Simulation summary

At the GGA-PBEsol level, Ge5SSeTe3 (space group Cm) shows a calculated electronic band gap of 0.4 eV.
Measurements on Al0.5In0.5P (alloy, F-43m) find a smallest direct gap of 2.69 eV (film, 5 K). According to LDA, InAlP$_{2}$ (space group No. 115) has a calculated electronic band gap of 1.3 eV.
According to r2SCAN+D3(BJ), SrGaTaSe$_{5}$ (space group No. 15) (remark: doubtful: the gap is so narrow that the bands may be crossed or inverted) has a calculated electronic band gap of 0.0 eV.
According to GGA-PBEsol, CaPtCuSi$_{2}$ (space group No. 119) has a calculated electronic band gap of 0.0 eV.